Simulation summary

LiCoNbSe4 [R3m] / isotropic Eliashberg theory in PBEsol / superconducting critical temperature Tc from the isotropic Eliashberg equations: 6.9 K
Zr2Ga3 [Fdd2] / isotropic Eliashberg theory in r2SCAN / superconducting critical temperature Tc from the isotropic Eliashberg equations: 0.1 K
InSn3Te4 [Pm-3m] / isotropic Eliashberg theory in PBEsol / superconducting critical temperature Tc from the isotropic Eliashberg equations: 0.7 K
Mg6Sc [R-3m] / isotropic Eliashberg theory in PBEsol / superconducting critical temperature Tc from the isotropic Eliashberg equations: 0.0 K
ScLuS2 [R-3m] / isotropic Eliashberg theory in PBEsol / superconducting critical temperature Tc from the isotropic Eliashberg equations: 4.9 K
Pt3LaSi [P4mm] / isotropic Eliashberg theory in PBEsol / superconducting critical temperature Tc from the isotropic Eliashberg equations: 1.0 K; vs experiment: superconducting temperature = 0.6 K
Rh3Lu2Ge [R-3m] / isotropic Eliashberg theory in PBEsol / superconducting critical temperature Tc from the isotropic Eliashberg equations: 1.2 K
L21 InAu2Lu / isotropic Eliashberg theory in PBEsol / superconducting critical temperature Tc from the isotropic Eliashberg equations: 1.2 K
YTe [P6_3/mmc] / isotropic Eliashberg theory in PBEsol / superconducting critical temperature Tc from the isotropic Eliashberg equations: 0.2 K; vs experiment: YTe (Fm-3m): superconducting temperature = 1.02 K
Ag2Th [P6/mmm] / isotropic Eliashberg theory in PBEsol / superconducting critical temperature Tc from the isotropic Eliashberg equations: 0.0 K
PtGaGe [F-43m] / isotropic Eliashberg theory in PBEsol / superconducting critical temperature Tc from the isotropic Eliashberg equations: 1.4 K
Bi3Ac4Po [Pm-3m] / isotropic Eliashberg theory in PBEsol / superconducting critical temperature Tc from the isotropic Eliashberg equations: 0.0 K
PdAgPb4 [I422] / isotropic Eliashberg theory in PBEsol / superconducting critical temperature Tc from the isotropic Eliashberg equations: 1.4 K
SrRh2As2 [I4/mmm] / isotropic Eliashberg theory in PBEsol / superconducting critical temperature Tc from the isotropic Eliashberg equations: 2.0 K
NaK [P6_3/mmc] / isotropic Eliashberg theory in PBEsol / superconducting critical temperature Tc from the isotropic Eliashberg equations: 0.0 K
AuLaSb2 [P4/nmm] / isotropic Eliashberg theory in PBEsol / superconducting critical temperature Tc from the isotropic Eliashberg equations: 0.8 K; vs experiment: superconducting temperature = 0.64 K (in the charge-density-wave state, by resistivity, specific heat and susceptibility)
michenerite (PdBiTe) / isotropic Eliashberg theory in PBEsol / superconducting critical temperature Tc from the isotropic Eliashberg equations: 0.2 K; vs experiment: superconducting temperature = 1.2 K
YScSe2 [R-3m] / isotropic Eliashberg theory in PBEsol / superconducting critical temperature Tc from the isotropic Eliashberg equations: 5.9 K
tetragonal SnP / isotropic Eliashberg theory in r2SCAN / superconducting critical temperature Tc from the isotropic Eliashberg equations: 0.2 K; vs experiment: SnP (Fm-3m): superconducting temperature = 2.8 K
anatase IrO2 / isotropic Eliashberg theory in PBEsol / superconducting critical temperature Tc from the isotropic Eliashberg equations: 0.3 K
SnPt5P [P4/mmm] / isotropic Eliashberg theory in PBEsol / superconducting critical temperature Tc from the isotropic Eliashberg equations: 0.3 K
AlB2-type ScB2 [P6/mmm] / isotropic Eliashberg theory in r2SCAN / superconducting critical temperature Tc from the isotropic Eliashberg equations: 0.1 K
BePdAs [F-43m] / isotropic Eliashberg theory in PBEsol / superconducting critical temperature Tc from the isotropic Eliashberg equations: 7.0 K
InCa2N [Cmcm] / isotropic Eliashberg theory in PBEsol / superconducting critical temperature Tc from the isotropic Eliashberg equations: 1.9 K; vs experiment: superconducting temperature = 0.6 K (from the heat capacity's jump, on a polycrystal)
Mo2C [P-31m] / isotropic Eliashberg theory in PBEsol / superconducting critical temperature Tc from the isotropic Eliashberg equations: 10.5 K; vs experiment: Mo2C (phase not stated): superconducting temperature = 2.78 K
Mg4Sc [R-3m] / isotropic Eliashberg theory in PBEsol / superconducting critical temperature Tc from the isotropic Eliashberg equations: 0.0 K
MoP [P6_3/mmc] / isotropic Eliashberg theory in PBEsol / superconducting critical temperature Tc from the isotropic Eliashberg equations: 1.0 K
GaAgCa2 [Fm-3m] / isotropic Eliashberg theory in PBEsol / superconducting critical temperature Tc from the isotropic Eliashberg equations: 0.3 K
MgPt3 [Pm-3m] / isotropic Eliashberg theory in PBEsol / superconducting critical temperature Tc from the isotropic Eliashberg equations: 0.5 K
Pt2LaB2C [I4/mmm] / isotropic Eliashberg theory in PBEsol / superconducting critical temperature Tc from the isotropic Eliashberg equations: 5.4 K; vs experiment: superconducting temperature = 10 K (LuNi2B2C type)
PtRa2 [R-3m] / isotropic Eliashberg theory in PBEsol / superconducting critical temperature Tc from the isotropic Eliashberg equations: 0.0 K
Na2Au3Sn [R-3m] / isotropic Eliashberg theory in r2SCAN / superconducting critical temperature Tc from the isotropic Eliashberg equations: 0.3 K